Calculated properties

crystal, symmetry, case, lab value, theory, remark, result
Ag2BaSiSe2S2, Fmm2, -, -, MS1, -, conduction-band effective mass 0.21 m_0
hcp elemental cadmium, -, under 3 GPa, "Cd (distorted hexagonal, P63/mmc) at ambient pressure: density 8.65 g/cm³; Cd (hcp, P63/mmc) at ambient pressure: a = 2.973, c = 5.618 Å (300 K)", r2SCAN, -, unit-cell edge length a 2.929 Å; c 5.619 Å; calculated density 8.945 g/cm³; mean nearest-neighbour distance 2.929 Å; shortest bond length from Cd to its first coordination sphere 2.929 Å; maximum distance from Cd to its first-shell neighbors 3.279 Å
germanium(II) telluride (GeTe), P3m1, -, GeTe (Fm-3m): volume 27.27 Å³/atom (diffraction), rev-vdW-DF2, -, V/N 30 Å³/atom
Ga3Ti2N5, Imm2, same cell size and shape as Sc2Ga3N5, -, r2SCAN, -, frequency of the lowest Γ-point optical mode (negative values denote imaginary frequencies) 105.4 cm-1
AuFeSc2C, P4/mmm, under 4 GPa, -, LDA, -, average DOS within approximately ±0.2 eV of the Fermi level 0.639 states/eV per atom
BaSbBiO6, P312, -, -, PBEsol, without LO-TO splitting, highest Γ-point phonon frequency 614 cm-1
W2VNb, F-43m, -, -, HSEsol, -, second-order elastic constant C44 26.34 GPa; ν_VRH 0.416; polycrystalline longitudinal sound velocity 4.913 km/s; polycrystalline shear wave velocity 1.862 km/s; elastic-constant Debye temperature T_D 253.8 K
TlRhNbLi, F-43m, -, -, WC, -, E_f -0.2 eV per atom
InSnRbBr6, P312, -, -, HSE06, -, E_f -1.2 eV per atom
tetragonal germanium(IV) oxide, -, uniaxially strained by +0.8% along [110], -, r2SCAN, -, ΔE vs. the undeformed cell 0.722 meV/atom; uniaxial stress (tension positive) 3.617 GPa
calcium hafnium oxide (CaHfO3), R3c, -, -, PBEsol0, without LO-TO splitting, highest Γ-point phonon frequency 815 cm-1
tetragonal LaVO4, I41/amd, -, -, PET-OMAD-S (machine-learned potential), -, isotropic shear modulus μ (Hill approximation) 30.05 GPa; E_VRH 77.27 GPa; second-order elastic constant C11 104.0 GPa; second-order elastic constant C12 4.02 GPa; second-order elastic constant C13 44.27 GPa; second-order elastic constant C33 207.9 GPa